According to DFT (PBEsol), Mg2TiGeO6 (space group R3, no. 146) has a hole effective mass (harmonic mean over directions) of 1.592 mₑ, a maximum zone-centre vibrational frequency of the computational cell of 693.8 1/cm and an alloy formation enthalpy from the R-3 parent compounds MgTiO3 and MgGeO3 of 25.17 meV/atom.

According to RPBE, Mg2SiGeO6 (space group Cm) has a ΔH_f of -2.2 eV per atom.

According to DFT (PBEsol), a neutral Ga vacancy in InGaAl2O6 (space group R3, no. 146) (periodic cell with 40 atoms) has an average outward displacement of the defect's nearest neighbors of 0.182 Å and a maximum host-atom displacement of 0.432 Å.

Experiment gives CsCl (Pm-3m) a band gap of 8.3 eV. At the PBE0 level, α-CsCl (space group Pm-3m) shows a calculated VBM–CBM gap of 7.4 eV.

According to DFT (PBEsol), neutral interstitial H in SiGe (space group P3m1, no. 156) (32-site supercell, μ_Ge at the Ge-rich limit) has a formation enthalpy of 1.5 eV.

Measurements on Al2O3 (phase not stated) find a mean surface energy of 0.905 J/m² (face). At the DFT (PBE) level, θ-aluminum oxide(100) surface (space group C2/m, no. 12) (d_slab = 5.8 Å) shows a surface energy per unit area of 0.6 J/m^2.

At the DFT (PBE) level, Mn3Ir(10-10) surface (space group P63/mmc, no. 194) (d_slab = 4.5 Å) (remark: doubtful) shows a surface energy per unit area of 2.8 J/m^2.

According to WC, a neutral Al antisite on the In site in InAl3C3 (space group P-6m2, no. 187) (relative to the pure elements, supercell of 28 atoms) (remark: doubtful: it includes the strain energy of another functional's geometry) has a formation enthalpy of -0.7 eV.